Calculated properties

At the LDA level, NiCoZrSi2 in I-4m2 shows a net magnetization of 0.00 Bohr magnetons per atom.
At the PBEsol level, Zr3SiO8 in P-43m (uniaxial strain ε = +1.2% along [110]) shows an E(ε) − E(0) of 1.065 meV atom⁻¹ and a σ_uniaxial (tensile > 0) of 2.913 GPa.
At the PBEsol level, Al4Te3 in R-3m shows a DOS within ~0.2 eV of E_F of 0.370 states/eV per atom.
At the PBEsol+SOC level, a freestanding sheet of NbHfSe4 (in-plane uniaxial ε = +1%, ⊥ shortest lattice translation) shows a DOS within ~0.2 eV of E_F of 0.432 states/eV per atom.
At the PBEsol level, CaMnAsBi in I4/mmm shows a calculated band-gap energy of 0.00 eV.
At the PBEsol level, HgBaGeSe4 in Ama2 shows a calculated direct gap E_g,dir of 1.274 eV. Experiment gives it an optical gap of 2.49 eV (at an unstated temperature).
At the PBE+D3(BJ) level, MgZnO2 in Pmn21 (+3% uniaxial strain along [010]) shows a m_e* of 0.28 m₀.
According to PET-OMat-S (machine-learned potential), ordered In0.75Ga0.25As in P-43m has a bulk modulus B of 51 GPa.
At the PBE+D4 level, InTe in P-6m2 (-1.5% (0001) biaxial strain) (remark: without LO-TO splitting) shows a highest Γ-point phonon frequency of 212 cm⁻¹.
According to MACE-MPA-0 (machine-learned potential), Al2Pt3Co3 in Fmmm (remark: without LO-TO splitting) has a highest Γ-point phonon frequency of 296 cm⁻¹.
According to PET-OMat-S (machine-learned potential), Sn4SSeTe2 in P2/m (remark: without LO-TO splitting) has a highest Γ-point phonon frequency of 142 cm⁻¹.
At the PBE level, V3Al3B5 in P63/mmc shows a largest on-site spin moment of 0.000 μ_B.
At the PET-OMat-S (machine-learned potential) level, SnSi2Ge3 in I-4m2 shows an elastic stiffness c44 of 48.26 GPa, a Poisson's ratio (Hill) of 0.234, a Vickers hardness predicted by an empirical model of 5.837 GPa, a polycrystalline longitudinal sound velocity of 4.996 km/s, a speed of sound (shear waves, polycrystal) of 2.945 km/s and a Debye temperature derived from elastic moduli of 335.0 K.
At the r2SCAN level, AsTe in P63/mmc (hexagonal wurtzite as starting point) shows an E_f of 0.34 eV per atom.
At the PBE level, CsCl-type RuSi shows an average volume per atom of 12.7 Å³ per atom.
At the Tersoff (force field) level, ordered Ge0.75Si0.25 in P3m1 (+1.2% (0001) biaxial strain) shows an E(ε) − E(0) of 3.767 meV atom⁻¹ and an average in-plane normal stress (+ tensile, − compressive) of 2.233 GPa.